## luzonite-type GaIn3As4 (P-43m, no. 215)
PBE results
mean atomic volume: 28.1 Å³ per atom

## tetragonal Co2RuTa (P4/mmm, no. 123)
PBE results
mean atomic volume: 13.0 Å³ per atom

## monoclinic Zn2Pb3SeTe4 (C2/m, no. 12)
PBEsol results
mean atomic volume: 29.9 Å³ per atom

## orthorhombic Zn3CdS2Te2 (Cmm2, no. 35), +1% biaxial strain in the (010) plane
PET-MAD-S 1.6 (machine-learned potential) results
mean atomic volume: 25.6 Å³ per atom

## monoclinic Mo2W2S3Te5 (Pm, no. 6), +1.5% uniaxial strain along [100]
PET-MAD-S 1.6+D3(BJ) (machine-learned potential) results
mean atomic volume: 23.3 Å³ per atom

## rhombohedral Tl2ClBr (R-3m, no. 166)
WC results
mean atomic volume: 33.6 Å³ per atom

## Sc4InN5 (R-3m), -0.75% uniaxial strain along [11-20]
r²SCAN results
mean atomic volume: 11.7 Å³ per atom

## monoclinic Sn2SSe (Cm, no. 8)
PBEsol results
mean atomic volume: 24.6 Å³ per atom

## hexagonal Al9MnCa3Si5 (P-62m, no. 189)
PBE results
mean atomic volume: 18.2 Å³ per atom

## Ba2OBr2 (Ibam)
MACE-MPA-0 (machine-learned potential) results
mean atomic volume: 33.4 Å³ per atom

## NaAlSi (P4/nmm)
PBE results
mean atomic volume: 20.9 Å³ per atom
experiment: volume = 21.03 Å³/atom (diffraction)

## trigonal ReSSe (P-3m1, no. 164)
PBE+D3(BJ) results
mean atomic volume: 17.9 Å³ per atom